Crystal & Symmetry & System & Method & Remark & Result & measured \\
\hline
α-Ta$_2$C & - & vanadium-for-tantalum substitution, 1 out of 18 & PBEsol & - & ΔE$_{sub}$ 0.52 eV & - \\
orthorhombic Fe$_2$PtNi intermetallic & Pmmm, no. 47 & (110) surface plane, 8.5 Å thick film & WC & - & density of electronic states g(E) within roughly 0.2 eV on either side of the Fermi level 0.873 states/eV per atom; spin polarization near the Fermi level -55.84 %; maximum local spin moment 2.855 Bohr magnetons & - \\
triclinic ordered Ge$_{0.8}$Si$_{0.2}$ & P$\bar{1}$, no. 2 & neutral germanium vacancy (site 4 of 4), Ge-rich case, periodic cell with 30 atoms & LAK & doubtful: it includes the strain energy of another functional's geometry & E$_{form}$ 3.26 eV & - \\
monoclinic SnGeSiN$_4$ & Cc, no. 9 & gallium-for-tin substitution, 1 out of 4 & PBE & - & total spin magnetic moment of the cell 0.986 Bohr magnetons; maximum local spin moment 0.062 Bohr magnetons & - \\
cubic cesium titanium fluoride CsTiF$_3$ & Pm$\bar{3}$m, no. 221 & neutral titanium vacancy, pure-element reservoirs, 40-atom supercell & vdW-DF-cx & doubtful: it includes the strain energy of another functional's geometry & E$_{form}$ -2.21 eV & - \\
RhPd$_2$ intermetallic & - & (0001) film, ~14 Å thick ({111} of the parent cubic lattice) & PBE & - & electron work function 5.08 eV & - \\
tetragonal Fe$_4$Co intermetallic & I4/mmm, no. 139 & - & EAM (force field) & - & average volume per atom 11.6 A^3/atom & - \\
bcc In(001) surface & - & 9.5 Å thick film & SevenNet-0 (machine-learned potential) & - & surface formation energy 0.29 J/m² & In (I4/mmm): mean surface energy = 0.6 J/m² \\
rock-salt MgSe & Fm-3m & (110) surface, 9.7 Å film & PBEsol+D3 & - & calculated minimum direct band gap 0.757 eV & bulk MgSe (zinc blende, F-43m): band gap = 4.05 eV (300 K) \\
inverse spinel MgGa2O4 & Imma & neutral H interstitial, 28-atom cell, from the pure elements & PBE & doubtful: it includes the strain energy of another functional's geometry & E$_{form}$ 2.50 eV & - \\
Hf3ZrTi2N6 & C2/m & - & SevenNet-0 (machine-learned potential) & - & lowest ω$_{opt}$(Γ) (< 0 if imaginary) 94.90 cm-1 & - \\
tetragonal InTe & - & - & PBE & - & a-axis length 8.629 Å; cell parameter along the c axis 7.231 Å; mass per unit volume 5.981 g/cc; avg. NN distance r$_{NN}$ 3.049 Å; closest atom–atom distance 2.861 Å & a = 8.44, c = 7.13 Å (TlSe type), density = 6.29 g/cm³ (tetragonal) \\
HfSnO4 & Cmmm & N substituting for O (next to 1 Hf and 2 Sn), 1 in 16 & HSE06 & doubtful & calculated largest energy gap near the Fermi level 2.986 eV & - \\
cubic perovskite KMnF3 & Pm-3m & - & PBE & - & maximum local spin moment 4.817 Bohr magnetons & ordered moment = 5.1 μB (perovskite, for Mn, neutron diffraction) \\
ZrO2 & P42/nmc & - & PBE0@PBE & - & calculated largest energy gap near the Fermi level 6.803 eV; calculated E$_{gap}$ (HOMO-LUMO) 6.803 eV & band gap = 5.8 eV (tetragonal) \\
dhcp Co(0001) surface & - & 6.0 Å thick film & PBEsol & - & electron work function 5.17 eV & Co (hcp, P63/mmc): work function = 5.1 eV ((0001) face, 300 K, photoemission) \\
monoclinic ordered Ga$_{0.5}$Al$_{0.5}$N & Cm, no. 8 & - & HSE06 & - & calculated largest energy gap near the Fermi level 4.022 eV; calculated E$_{gap}$ (HOMO-LUMO) 4.022 eV & - \\
monoclinic InAl$_2$AsBi$_2$(010) surface & Cm, no. 8 & 4.5 Å thick film & r2SCAN & - & surface formation energy 0.39 J/m² & - \\
trigonal ordered Ge$_{0.25}$Si$_{0.75}$ & P3m1, no. 156 & - & PET-OMat-S (machine-learned potential) & - & average volume per atom 21.1 A^3/atom & - \\
CsCl-type CoFe(110) surface & - & 6.0 Å thick film & MEAM (force field) & - & surface formation energy 2.49 J/m² & - \\
monoclinic tin zinc oxide Sn$_2$ZnO$_3$ & P2$_1$/m, no. 11 & sheet, 1 layer thick & PBE+D3(BJ) & - & cleaving energy 0.34 J/m² & - \\
TiGeSi2O8 & C2 & - & HSE03 & - & calculated band gap 6.00 eV & - \\
hexagonal scandium copper silicide ScCuSi(10$\bar{1}$0) surface & P$\bar{6}$2m, no. 189 & 5.5 Å thick film & r2SCAN & - & density of electronic states g(E) within roughly 0.2 eV on either side of the Fermi level 0.432 states/eV per atom & - \\
rhombohedral NiFe intermetallic & R$\bar{3}$m, no. 166 & - & r2SCAN & - & density of electronic states g(E) within roughly 0.2 eV on either side of the Fermi level 0.828 states/eV per atom; Fermi velocity averaged over the Fermi surface 3.913 10⁵ m/s; spin polarization near the Fermi level -67.30 %; maximum local spin moment 2.842 Bohr magnetons & NiFe (alloy, Fm-3m): ordered moment = 2.6 μB (for Fe, neutron diffuse scattering) \\